GaAl5Sb2As4 (P-4m2) was studied in DD-r2SCANH with spin-orbit coupling, where its calculated band gap equals 1.4 eV.
Within HSE, ordered InTe$_{0.25}$Se$_{0.75}$ (R$\bar{3}$m, No. 166) is found to have a calculated band gap of 1.0 eV.
Within HSE, β-Mg$_{2}$V$_{2}$O$_{7}$ is found to have a calculated band gap of 4.3 eV.
LaNbO4 (P2/c) was studied in HSE, where its calculated band gap equals 4.9 eV. Experiment gives LaNbO4 (monoclinic fergusonite, C2/c) a band gap of 4.35 eV (powder, UV-vis diffuse reflectance).
Within HSE, RbSbO$_{3}$ (P6$_{3}$22, No. 182) is found to have a calculated band gap of 4.6 eV.
Within HSE, Al$_{2}$Nb$_{3}$SeI$_{13}$ (P1, No. 1) is found to have a calculated band gap of 1.3 eV.
NaZr$_{3}$O$_{2}$N$_{2}$ (P6$_{3}$/mmc, No. 194) was studied in r²SCAN, where its calculated band gap equals 0.0 eV.
karrooite (MgTi2O5) (Cmcm) was studied in DD-r2SCANH, where its calculated band gap equals 5.2 eV. As measured, MgTi2O5 (Cmcm) has a band gap of 3.6 eV (298 K).
Within DD-RSH-CAM with spin-orbit coupling, In$_{2}$AlP$_{3}$ (Imm2, No. 44) is found to have a calculated band gap of 2.2 eV.
Within G0W0 with spin-orbit coupling, SeS (R$\bar{3}$, No. 148) is found to have a calculated band gap of 3.0 eV.
Within r²SCAN, Mg$_{2}$In$_{4}$SeS$_{7}$ (Cm, No. 8) is found to have a calculated band gap of 1.1 eV.
Within HSE, Lu12Zr10O34(BO4)(PO4) (Cm) is found to have a calculated band gap of 5.0 eV.